Simulation summary

* MgZrZn2 (Amm2): PBEsol electronic density of states near the Fermi level (within about 0.2 eV) 0.591 states/eV per atom, average Fermi velocity 4.188 10⁵ m/s, Hill shear modulus 42.63 GPa, E_VRH 109.3 GPa, polarization-averaged intraband plasma energy 4.267 eV, orientationally averaged ρλ figure of merit 13.39 10⁻¹⁶ Ω m²
* AgAsPt (F4̄3m): HSE06 electronic density of states near the Fermi level (within about 0.2 eV) 0.392 states/eV per atom, average Fermi velocity 8.808 10⁵ m/s
* YRuPdSi2 (I-4m2): r2SCAN+SOC electronic density of states near the Fermi level (within about 0.2 eV) 0.430 states/eV per atom
* Pt₄Ru (I4/m): mBEEF electronic density of states near the Fermi level (within about 0.2 eV) 1.185 states/eV per atom
* HfV₃ (Fm3̄m): WC electronic density of states near the Fermi level (within about 0.2 eV) 1.828 states/eV per atom, average Fermi velocity 3.362 10⁵ m/s
* Pt₂S₃Se₃Ta (P3m1), [11̄00] axis strained uniaxially by -1.6%: optB86b-vdW electronic density of states near the Fermi level (within about 0.2 eV) 0.248 states/eV per atom
* LaMnSi (P4/nmm): PBEsol electronic density of states near the Fermi level (within about 0.2 eV) 0.785 states/eV per atom, spin polarization around the Fermi energy -65.05 %, maximum site-projected spin moment 1.821 μB; vs observed: ordered moment 3.27 μB (powder, for Mn, 1.4 K, neutron diffraction)
* AlCu₄Zr (F4̄3m): HSEsol electronic density of states near the Fermi level (within about 0.2 eV) 0.435 states/eV per atom
* Ta2Nb2CN (Imm2), on the lattice of Ta2Mo2CN: r2SCAN electronic density of states near the Fermi level (within about 0.2 eV) 0.707 states/eV per atom, polarization-averaged intraband plasma energy 4.114 eV, orientationally averaged ρλ figure of merit 10.57 10⁻¹⁶ Ω m²
* Co₃Fe₂Ge (P3̄m1): optB88-vdW electronic density of states near the Fermi level (within about 0.2 eV) 0.993 states/eV per atom, spin polarization around the Fermi energy -64.02 %, maximum site-projected spin moment 2.745 μB
* P₂W (Cmc2₁), -1% (001) biaxial strain: WC electronic density of states near the Fermi level (within about 0.2 eV) 0.172 states/eV per atom
* VHf2NbC4 (Cmmm), on the lattice of VTa2NbC4: r2SCAN+SOC electronic density of states near the Fermi level (within about 0.2 eV) 0.363 states/eV per atom
* CuHfSn (P6₃mc), [11̄00] axis strained uniaxially by -2%: LDA electronic density of states near the Fermi level (within about 0.2 eV) 0.407 states/eV per atom
* PdSb₂ (Pnnm), +2.4% [010] uniaxial strain, lateral dimensions fixed: PBEsol electronic density of states near the Fermi level (within about 0.2 eV) 0.401 states/eV per atom, strain energy 7.407 meV per atom, longitudinal stress in uniaxial tension (+) or compression (−) 4.078 GPa
* Ag₃In₂Sr (P6/mmm): r2SCAN electronic density of states near the Fermi level (within about 0.2 eV) 0.429 states/eV per atom, polarization-averaged intraband plasma energy 5.101 eV, basal-plane Drude plasma energy ħω_p 4.417 eV, ω_p ∥ c 6.249 eV, orientationally averaged ρλ figure of merit 14.76 10⁻¹⁶ Ω m², resistivity–mean free path product in the basal plane 16.73 10⁻¹⁶ Ω m²
* MnRhPtAl (F-43m): r2SCAN+rVV10 electronic density of states near the Fermi level (within about 0.2 eV) 0.270 states/eV per atom, average Fermi velocity 6.905 10⁵ m/s, spin polarization around the Fermi energy 41.70 %, maximum site-projected spin moment 4.010 μB
* Al₃AsInN₃ (P3m1): r2SCAN electronic density of states near the Fermi level (within about 0.2 eV) 0.095 states/eV per atom
* C₂Nb₄SSeTe₂ (Cm), +1% (100) biaxial strain: optPBE-vdW (remark: doubtful) electronic density of states near the Fermi level (within about 0.2 eV) 0.189 states/eV per atom
* Ti4VIr3 (I4/mmm): PBEsol electronic density of states near the Fermi level (within about 0.2 eV) 0.492 states/eV per atom, Hill shear modulus 87.78 GPa, E_VRH 233.4 GPa, elastic modulus C11 350.1 GPa, elastic modulus C12 168.5 GPa, elastic modulus C13 159.4 GPa
* AuCuMgSc (F4̄3m), constrained to the MgScIrCu lattice: HSE12s electronic density of states near the Fermi level (within about 0.2 eV) 0.450 states/eV per atom, average Fermi velocity 7.125 10⁵ m/s
* Al₃Rh₂Ti (P4/mmm): rSCAN electronic density of states near the Fermi level (within about 0.2 eV) 0.401 states/eV per atom
* ZnSbAs2 (Cm), on the lattice of SnSbAs2: PBEsol (remark: doubtful: a control may not isolate what it is meant to, or may not be quite as described) electronic density of states near the Fermi level (within about 0.2 eV) 0.439 states/eV per atom, average Fermi velocity 5.700 10⁵ m/s, polarization-averaged intraband plasma energy 4.339 eV, orientationally averaged ρλ figure of merit 17.99 10⁻¹⁶ Ω m²
* InGaTe (P3m1), +1% uniaxial strain along [0001]: PBEsol electronic density of states near the Fermi level (within about 0.2 eV) 0.333 states/eV per atom, average Fermi velocity 8.941 10⁵ m/s, strain energy 0.134 meV per atom, longitudinal stress in uniaxial tension (+) or compression (−) 0.247 GPa
* Li₃Te₂ (P4mm): PBEsol electronic density of states near the Fermi level (within about 0.2 eV) 0.373 states/eV per atom, polarization-averaged intraband plasma energy 3.929 eV, basal-plane Drude plasma energy ħω_p 4.793 eV, ω_p ∥ c 0.610 eV, orientationally averaged ρλ figure of merit 20.40 10⁻¹⁶ Ω m², resistivity–mean free path product in the basal plane 13.74 10⁻¹⁶ Ω m²